Simulation summary

compound & space group & case & functional & remark & calculated E_g [eV] & experiment \\
\hline
bismuth oxyselenide (Bi₂O₂Se) & I4/mmm & (100) surface, 5.8 Å film & PBE0 & - & 0.00 & - \\
(010)-oriented K₂BiSbTe₄ surface & C2/m & 8.9 Å film & DFT-PBEsol & - & 1.20 & - \\
CrSb2 & Pnnm & (010) surface, 13.8 Å film & DFT-PBE & not the ground state & 0.00 & bulk CrSb2 (orthorhombic marcasite, Pnnm): band gap = 0.14 eV (electrical resistivity) \\
(010)-oriented CoFe surface & P2₁/m & 11.8 Å film & DFT (LDA) & - & 0.00 & bulk CoFe (phase not stated): band gap = 0 eV (metallic, no gap) \\